crystal, space group, case, method, remark, calculated electronic band gap [eV], measured
rock-salt AgCl, Fm-3m, -, r2SCAN, -, 1.43, band gap 3.0 eV
In2GaN3, P-3m1, -, SCAN, -, 0.86, -
cubic K3Sb, -, -, HSE06@PBE, -, 1.35, "band gap 1.4 eV (cubic, p-type)"
tetragonal PtS, -, pressurized to 16 GPa, GW (G0W0 from PBE), doubtful: the result may have an error that comes from the set-up or the analysis, 0.22, PtS (P42/mmc) at ambient pressure: optical gap 0.8 eV (298 K)
brucite MgH2O2, "P-3m1, trigonal", under biaxial strain of +3% in the (0001) plane, PBE+D3, -, 4.34, -
cubic In1 Li2 Pt1, "F-43m, cubic", -, LDA, -, 0.00, -
rhombohedral ordered Ge0.5Si0.5C, "R3m, rhombohedral", under biaxial strain of +2% in the (0001) plane, PBE0@PBE, -, 1.91, -
tetragonal ordered Ga0.5Al0.5N, "P4/mmm, tetragonal", -1.5% strain applied along the [110] axis, PBEsol, -, 1.04, -
cubic As4 B1 Ga3, "P-43m, cubic", -, PBEsol, -, 0.56, -
cubic Na2 Te1, "Fm-3m, cubic", pressurized to 6 GPa, PBEsol, -, 2.57, -
HfZrC2, P4/nmm, -, WC, -, 0.00, -
ceria (CeO2), -, -, HSE06, -, 3.51, band gap 3.2 eV (cubic)
cubic ordered Mg0.75Cd0.25O, "Pm-3m, cubic", -, r2SCAN, -, 1.82, -
rutile GeO2, P42/mnm, at 8 GPa, PBE, -, 1.56, "GeO2 (rutile, P42/mnm) at ambient pressure: band gap 4.68 eV (10 K, optical absorption)"
zinc-blende AlSb, -, -, GW (G0W0 from PBE), -, 1.70, band gap 1.63 eV (zincblende)
cubic CsCdCl3, -, -, HSE06@PBE, -, 2.99, CsCdCl3 (P63/mmc): optical gap 4.75 eV (optical absorption)
hexagonal Li3P, P63/mmc, -, r²SCAN+rVV10, -, 1.02, -
cubic Ag3 Ta1, "Pm-3m, cubic", -, r2SCAN, -, 0.00, -
tetragonal Si1 Ta2, "I4/mcm, tetragonal", under biaxial strain of +3% in the (110) plane, PBE, -, 0.00, "unstrained Si1 Ta2 (I4/mcm): band gap 0 eV (metallic, no gap)"
rhombohedral Mo3 Ta2, "R-3m, rhombohedral", -, r2SCAN, -, 0.00, -
cubic H1 Na1, "Fm-3m, cubic", -, SCAN, -, 4.36, -
antifluorite Na2Se, "Fm-3m, cubic", -, PBEsol, -, 2.01, -
Na2HgO2, I4/mmm, -4.5% biaxial strain in the (001) plane, r2SCAN, -, 1.82, -
zinc-blende GaSb, -, under biaxial strain of -1.2% in the (001) plane, PBE+D3, -, 0.00, "unstrained GaSb (zincblende, F-43m): band gap 0.67 eV (300 K)"